Task: estimate the MACE-MPA-0 (machine-learned potential) result for HfCo6Zn5 intermetallic (Cmmm).
Answer: energy of formation -0.09 eV per atom

Task: estimate the r2SCAN+SOC result for uranium rhenium boride (UReB4) (Cmmm) (remark: doubtful: it includes the strain energy of another functional's geometry).
Answer: energy of formation -0.59 eV per atom

Q: What does DFT (LDA) give for vanadium cobalt silicide (VCoSi) (Pnma) (remark: doubtful: it includes the strain energy of another functional's geometry)?
A: The energy of formation is -0.67 eV per atom.

Task: estimate the DFT (LDA) result for FeRh2Al3 intermetallic (P4/mmm) (remark: doubtful: it includes the strain energy of another functional's geometry).
Answer: energy of formation -0.91 eV per atom

Task: estimate the SevenNet-l3i5 (machine-learned potential) result for ZrCr5MoP4 (Amm2).
Answer: energy of formation -0.64 eV per atom

Task: estimate the DFT-PBEsol result for titanium hafnium niobium carbide (TiHfNbC3) (I4mm).
Answer: energy of formation -0.85 eV per atom

Q: What does PET-MAD-S 1.6 (machine-learned potential) give for Hf2TaRu intermetallic (P4/mmm)?
A: The energy of formation is -0.38 eV per atom.

Q: What does r2SCAN+D3(BJ)-ATM+SOC give for hafnium niobium tin sulfide (Hf2NbSnS8) (P2/m) (remark: doubtful: it includes the strain energy of another functional's geometry)?
A: The energy of formation is -1.35 eV per atom.

Task: estimate the r2SCAN-L result for Sn3SiO8 (P3).
Answer: energy of formation -1.70 eV per atom

As measured, TiSi2 (Fddd) has a formation enthalpy of -170 kJ/mol (give or take 0.029, by high-temperature calorimetry).
Task: estimate the DFT-PBEsol result for C40 TiSi2.
Answer: energy of formation -0.66 eV per atom

Task: estimate the MACE-MPA-0 (machine-learned potential) result for Hg4Mg8TeS7Se4 (P3m1).
Answer: energy of formation -0.92 eV per atom

Measurements on Rb2TiBr6 (Fm-3m) find a formation enthalpy of -1517 kJ/mol.
Q: What does DFT-HSE06 give for vacancy-ordered double perovskite Rb2TiBr6?
A: The energy of formation is -1.69 eV per atom.

Task: estimate the PET-MAD-S 1.6 (machine-learned potential) result for scandium zirconium nitride (Sc4ZrN5) (Immm).
Answer: energy of formation -2.21 eV per atom

Task: estimate the MACE-MPA-0 (machine-learned potential) result for Mg2NiCoSb2 (Ibam).
Answer: energy of formation -0.28 eV per atom

Task: estimate the TPSS result for Ge3S2Se (P2_1/m) (remark: doubtful: it includes the strain energy of another functional's geometry).
Answer: energy of formation -0.26 eV per atom

Task: estimate the AM05 result for Hf3Pt2Ag3 (P-62m) (remark: doubtful: it includes the strain energy of another functional's geometry).
Answer: energy of formation -0.53 eV per atom

Task: estimate the HSE06+D3(BJ) result for SrCa3S2Cl4 (Pm).
Answer: energy of formation -2.64 eV per atom

Q: What does MS1 give for Si3Ge2Sn (I-4m2) (remark: doubtful: it includes the strain energy of another functional's geometry)?
A: The energy of formation is 0.09 eV per atom.

Task: estimate the BEEF-vdW result for mercury manganese technetium fluoride (Hg2MnTcF12) (C2/m) (remark: doubtful: it includes the strain energy of another functional's geometry).
Answer: energy of formation -1.88 eV per atom

Q: What does DFT-PBEsol give for Cu2Co8Ni (C2/m)?
A: The energy of formation is 0.07 eV per atom.

Task: estimate the DFT-PBEsol result for calcium mercury phosphide (Ca3Hg2P4) (C2/m).
Answer: energy of formation -0.74 eV per atom

Task: estimate the DFT-PBEsol result for IrRh2In4 intermetallic (R-3m).
Answer: energy of formation -0.29 eV per atom

Q: What does MACE-MPA-0 (machine-learned potential) give for cobalt manganese sulfide (CoMnS3) (P2_1/m)?
A: The energy of formation is -0.49 eV per atom.

Task: estimate the optPBE-vdW result for Pt5Sn (C2/m) (remark: doubtful: it includes the strain energy of another functional's geometry).
Answer: energy of formation -0.18 eV per atom

Task: estimate the DFT-r2SCAN result for AgIn (P6/mmm).
Answer: energy of formation -0.02 eV per atom

Q: What does r2SCAN+D3(BJ)-ATM give for Na2LaSbTeS3 (Pm)?
A: The energy of formation is -1.40 eV per atom.

Q: What does DFT-HSE06 give for Sr2SnO4 (P42/ncm)?
A: The energy of formation is -2.44 eV per atom.

Task: estimate the DFT-HSE06 result for scandium titanium boride (Sc2TiB6) (P6/mmm) (remark: doubtful: it includes the strain energy of another functional's geometry).
Answer: energy of formation -0.98 eV per atom

Task: estimate the DFT-r2SCAN result for Bi8S9O3 (P1) (remark: doubtful: it includes the strain energy of another functional's geometry).
Answer: energy of formation -0.55 eV per atom

Q: What does DFT-PBEsol give for Ca3Ga2Ge2 (Immm)?
A: The energy of formation is -0.64 eV per atom.

Task: estimate the PET-OMat-S+D3(BJ) (machine-learned potential) result for In3Al2P2As3 (Imm2).
Answer: energy of formation -0.27 eV per atom

Q: What does DFT-PBEsol give for Ti6FeCo3Zn2 intermetallic (I4mm)?
A: The energy of formation is -0.34 eV per atom.